Task: estimate the HSE06@PBE result for the CsF4H2K (100) surface in I422, #97 (slab thickness = 5.9 Å) (remark: doubtful: the cells may differ in a second way, such as a distortion that only some of them made, so their differences needn't come from the stated change).
Answer: electron affinity 0.98 eV

Q: What does r²SCAN give for Nb_Ta in CNTaTi in R3m, #160 (1/7 substitution)?
A: The substitution energy is 0.03 eV.

Task: estimate the GGA-PBEsol result for a 2D form of Ge2S7SeSn2 (remark: doubtful).
Answer: electron affinity 5.59 eV

Task: estimate the LDA result for As substituting for Se in MoSSe in P-6m2 (1 in 8).
Answer: calculated widest gap near the Fermi level 0.399 eV and calculated gap between filled and empty levels 0.000 eV
In the lab, MoSSe (P3m1) shows an optical gap of 1.78 eV (film, 1 layer, 0 K, photoluminescence of the neutral exciton).

Q: What does GGA-PBE give for the (010) surface of PdNiGeSi in Pmn21 (10.9 Å film)?
A: The work function is 4.56 eV.

Q: What does GGA-PBE give for intermetallic PdAuAl4 in R-3m, #166?
A: The lattice constant a is 4.237 Å, the lattice constant c is 20.89 Å, the density is 6.308 g/cm³, the mean distance to the nearest neighbour is 2.566 Å and the shortest distance between two atoms is 2.539 Å.

Task: estimate the LDA result for a 2D form of GeSe6Sn2 in C2/m, #12 (thickness 1 layer).
Answer: electron affinity 5.49 eV

Task: estimate the GGA-PBE result for the intermetallic Au5Ag (100) surface in C2/m, #12 (slab thickness = 7.2 Å).
Answer: mean distance to the nearest neighbour 2.915 Å, distance between the film's outermost nuclei 4.793 Å and shortest distance between two atoms 2.913 Å

Q: What does GGA-PBE give for MgO (magnesium oxide)?
A: The Poisson's ratio (Hill average) is 0.188, the longitudinal speed of sound in a polycrystal is 9.456 km/s, the transverse speed of sound in a polycrystal is 5.859 km/s and the elastic Debye temperature is 905.8 K.
In experiments on it, the Poisson's ratio is 0.18 (rock salt, 293 K), the longitudinal speed of sound is 9.707 km/s (rock salt, 300 K, Hill average of single-crystal elastic constants, ultrasonic pulse), the transverse speed of sound is 6.051 km/s (rock salt, 298 K, Hill average of single-crystal elastic constants, ultrasonic pulse) and the Debye temperature is 946 K (calorimetric, low-temperature limit).

Task: estimate the HSEsol result for a 2D form of AsBrZr in P3m1, #156 (thickness 1 layer) (remark: doubtful).
Answer: ionization potential 5.72 eV

Task: estimate the GGA-PBE result for Pb6TeS2Se3 in Cm.
Answer: bulk modulus 27 GPa

Task: estimate the GGA-PBEsol result for rutile O2V in P42/mnm, #136.
Answer: volume 9.7 Å³ per atom
Measurements on it find a volume of 9.77 Å³/atom (diffraction).

Task: estimate the GGA-PBE result for Al3In2GaN6 in P1.
Answer: hole mass (harmonic mean over directions) 0.521 m_e, shear modulus (Hill average) 91.77 GPa, Young's modulus (Hill average) 232.2 GPa, highest zone-centre vibration of the computed cell 684.3 cm⁻¹, energy of mixing from AlGaN2 and AlInN2 in the Cm structure -6.379 meV/atom and Poisson's ratio (Hill average) 0.265

Task: estimate the GGA-PBEsol result for Cu2SSe2SnTeZn in P1, #1.
Answer: energy of mixing from Cu2ZnSnSSe3 and Cu2ZnSnSTe3 in the P1 structure 4.335 meV/atom

Task: estimate the MACE-MPA-0 (machine-learned potential) result for Ga_Zn in ordered Mg0.6Zn0.4O in R-3m, #166 (1/8 substitution).
Answer: substitution energy 0.57 eV

Task: estimate the r²SCAN result for Al5As3GaN3 in P3m1, #156.
Answer: density of states within about 0.4 eV of the Fermi level 0.059 states/eV per atom